First-principles data

α-tin monoselenide in No. 62 by r²SCAN → high-frequency dielectric constant 13.2; vs experiment: electronic permittivity 16 (single crystal, along c, 295 K, far-infrared reflectance)
YbB6 in Pm-3m by revPBE → net magnetic moment μ 0.0 μ_B/atom
rhenium tetraboride in No. 194 by r2SCAN0 → length of lattice vector a 2.909 Å, lattice constant c 10.744 Å; vs experiment: a = 2.93, c = 10.815 Å (hexagonal, puckered boron layers linked by B2 dumbbells, 300 K, synchrotron powder XRD)
c-boron nitride by revTPSS → K_0 379 GPa; vs experiment: bulk modulus 382 GPa (zincblende, angle-dispersive XRD)
calcium magnesium orthosilicate olivine by rev-vdW-DF2 → G_iso 56.3 GPa, isotropic Young's modulus 143 GPa, polycrystalline Poisson's ratio ν 0.273, elastic constant C11 149 GPa, elastic constant C12 75.6 GPa, elastic constant C13 58.9 GPa; vs experiment: shear modulus 55.2 GPa (monticellite (olivine), single crystal, 298 K, isotropic average)
pyrochlore lanthanum hafnium oxide in No. 227 by r2SCAN+D4 (remark: without LO-TO splitting) → highest phonon wavenumber at q = 0 (without LO–TO splitting) 761 cm⁻¹; vs experiment: highest zone-centre phonon 755 cm⁻¹ (pyrochlore, powder, highest Raman-active mode, F2g, Raman spectroscopy)
potassium cyanide in No. 59 by HSE06+D3 (remark: in the model cell's axes, which needn't be the real crystal's) → elastic constant C11 29.6 GPa, elastic constant C12 3.2 GPa, elastic constant C13 23.1 GPa, elastic constant C33 44.5 GPa, elastic constant C44 3.0 GPa, elastic constant C66 3.9 GPa
α-stannous oxide in No. 129 by GGA-PBEsol → mean atomic volume 17 Å3/atom; vs experiment: volume 18.13 Å³/atom (296 K, diffraction)
zinc-blende GaP in F-43m by revPBE+D3 → zone-center transverse-optic mode frequency ω_TO 367 cm⁻¹; vs experiment: zone-centre TO phonon 366.3 cm⁻¹ (zincblende, 300 K, infrared reflection or Raman)
diaspore (AlO(OH)) in Pnma by HSEsol → elastic constant C33 282 GPa, elastic constant C44 102 GPa, elastic constant C66 137 GPa
cobalt gallate in No. 74 by revPBE+D3 (remark: D3 may have made this false; in its own antiferromagnetic order) → net magnetic moment μ 0.0 μ_B/atom
CuNb3O8 in P21/c by HSE06+D3 → formation energy -2.4 eV per atom